Computed values

With TPSS, we obtain for the (1 0 0) face of InSc5N6 (space group C2/m) (4.8 Å thick layer) a theoretical bandgap of 0.00 eV. Experiment gives W0.5Mo0.5S2 (alloy, P63/mmc) a band gap of 1.4 eV (photoluminescence at ambient conditions). Calculations on ordered W0.5Mo0.5S2 (space group Cm) with PBE+D3(BJ) yield a theoretical bandgap of 0.84 eV.